Simulation summary

Within SevenNet-l3i5+D3(BJ) (machine-learned potential), Sn2SiGeO8 [No. 119] (remark: without LO-TO splitting) is found to have a highest zone-center phonon of 954 cm-1. La4AgS7 [No. 12] (ε_biax = +2.4% in the (010) plane) was studied in r2SCAN, where its energy relative to the unstrained cell equals 8.143 meV/atom and its mean in-plane stress, positive in tension equals 2.125 GPa. YbFCl [P4/nmm] (at 3 GPa) was studied in MACE-MPA-0 (machine-learned potential), where its volume equals 15.6 Å³/atom. Within GW (G0W0@r²SCAN), CaPtO3 [No. 186] is found to have a calculated band gap of 3.92 eV. Within MACE-MPA-0 (machine-learned potential), Cd2InSbO6 [No. 146] (+1.5% strain applied along the [0001] axis) is found to have a volume of 13.1 Å³/atom. Within HSE06, CuAuAl2S4 [No. 82] (pressure: 2 GPa) is found to have an electron effective mass of 0.23 m_e. Within PBEsol, NaLaTi2O6 [No. 146] is found to have a lowest optical phonon at the zone centre (negative if imaginary) of 24.56 cm⁻¹, a mean electronic relative permittivity of 6.421, a long-wavelength refractive index (mean over directions) of 2.534 and a birefringence (extraordinary less ordinary index) of -0.050. Within HSE06, HfCu2Zn [P4/mmm] (on the lattice of TiCu2Zn) is found to have a density of states within about 0.2 eV of the Fermi level of 0.497 states/eV per atom and a mean Fermi velocity of 7.201 10⁵ m/s. Within r2SCAN, ordered Ta0.25Nb0.75Ni2 [No. 156] (ε_biax = +0.5% in the (10-10) plane) is found to have a density of states within about 0.4 eV of the Fermi level of 1.285 states/eV per atom, an energy relative to the unstrained cell of 0.676 meV/atom and a mean in-plane stress, positive in tension of 1.913 GPa. Within PBEsol, AgGaSO [No. 1] (P1 atomic arrangement with 60% mixed pairs) (remark: doubtful: a label or description may not fit the structure that was computed) is found to have a formation energy of -0.85 eV/atom. Within rVV10, BTe3O3F15 [No. 176] (ε_biax = +3% in the (0001) plane) is found to have an electron effective mass of 1.25 m_e. ScBiO4 [No. 65] (pressure: 2 GPa) was studied in DSH, where its calculated smallest direct gap equals 2.917 eV. Within MACE-MPA-0 (machine-learned potential), W7Ni [No. 139] is found to have a lowest optical phonon at the zone centre (negative if imaginary) of 87.09 cm⁻¹. ZnO [P3m1] (+2.4% uniaxial strain along [11-20], other dimensions held) was studied in LDA, where its calculated smallest direct gap equals 0.819 eV. Experimentally, unstrained ZnO (wurtzite, P63mc) has a band gap of 3.44 eV (direct, low temperature). Within PET-OMat-S+D3(BJ) (machine-learned potential), MoS2 [No. 187] (ε_biax = +3% in the (0001) plane) is found to have a volume of 18.8 Å³/atom. Measurements on unstrained MoS2 (R3m) find a volume of 17.61 Å³/atom (diffraction). Within BLYP, CaWO4 [I41/a] is found to have a calculated smallest direct gap of 4.003 eV. Within MACE-MPA-0 (machine-learned potential), Na3Ag3As2 [R-3m] is found to have an elastic constant C44 of 9.36 GPa, a Poisson's ratio (Hill average) of 0.356, a longitudinal speed of sound in a polycrystal of 3.071 km/s, a transverse speed of sound in a polycrystal of 1.452 km/s and an elastic Debye temperature of 168.9 K. Within PBEsol, MgMnO3 [No. 63] (remark: not the ground state) is found to have a magnetic moment of 0.60 μB/atom. BaBi2 [No. 227] was studied in BLYP (remark: doubtful), where its energy relative to the P21/m structure equals 162.4 meV/atom. HgIn2PbI3Cl [No. 1] (P1 atomic arrangement with 40% mixed pairs) was studied in r2SCAN, where its formation energy equals -0.73 eV/atom. NbWAl10 [No. 149] was studied in PET-OMat-S (machine-learned potential) (remark: without LO-TO splitting), where its highest zone-center phonon equals 372 cm-1. Within revTPSS, W2Re2S5Te3 [P3m1] (+1% biaxial strain in the (0001) plane) is found to have a density of states within about 0.4 eV of the Fermi level of 0.375 states/eV per atom. CuSiO3 [No. 51] (ε_biax = -2.4% in the (001) plane) was studied in r²SCAN+D3(BJ) (remark: not the ground state), where its volume equals 11.0 Å³/atom. In the lab, unstrained CuSiO3 (R-3) shows a volume of 15.50 Å³/atom (diffraction). Rb2KCu3Bi2 [No. 166] was studied in r2SCAN, where its volume equals 31.7 Å³/atom. VO [P63mc] was studied in HSE06, where its calculated band gap equals 0.00 eV. Within MACE-MPA-0 (machine-learned potential), Cu3Co5 [No. 25] is found to have a shear modulus (Hill average) of 71.26 GPa, a Young's modulus (Hill average) of 187.4 GPa, a Poisson's ratio (Hill average) of 0.315, a longitudinal speed of sound in a polycrystal of 5.441 km/s, a transverse speed of sound in a polycrystal of 2.829 km/s and an elastic Debye temperature of 419.9 K. Hf2MoPt [No. 123] was studied in BEEF-vdW, where its volume equals 18.4 Å³/atom. Within HSE06, NbWS5 [No. 11] (remark: doubtful: it includes the strain energy of another functional's geometry) is found to have a formation energy of -0.82 eV/atom. Co3PtCu [No. 160] (pressure: 5 GPa) was studied in SevenNet-0 (machine-learned potential), where its volume equals 12.0 Å³/atom. Within LDA, ordered NbSe0.5S0.5 [No. 42] is found to have a density of states within about 0.4 eV of the Fermi level of 0.673 states/eV per atom. Li3AuF6 [No. 146] was studied in r2SCAN (remark: doubtful: a missing or small moment may come from starting with too little spin, or none), where its formation energy equals -2.26 eV/atom. Within r2SCAN, Li7Al [No. 2] (fixed Ag7Al cell) is found to have a density of states within about 0.2 eV of the Fermi level of 0.349 states/eV per atom.